Within PBEsol, Cr substituting for Sn in L12 Pd3Sn (Pm-3m) (1 in 8) is found to have an energy of substitution of 2.27 eV. Co_Ni in NiAl₃ (Pmmm) (1 in 8) was studied in r2SCAN, where its lattice constant a equals 2.788 Å, its b equals 3.635 Å, its cell length c equals 5.406 Å, its ⟨d_NN⟩ (dopant site, 12-fold coordination) equals 2.652 Å and its change in cell volume per atom equals -0.408 %. In the lab, bulk CdZnSe2 (alloy, F-43m) shows a band gap of 2.1 eV (experimental value quoted from Adachi's 2009 compilation). The (100) surface of CdZnSe2 (Pmn21) (6.2 Å film) was studied in HSE06, where its calculated VBM–CBM gap equals 2.86 eV. Within HSE06, the (112̄0) surface plane of LaRhGe (P6₃/mmc) (8.5 Å film) is found to have a work function Φ of 3.79 eV.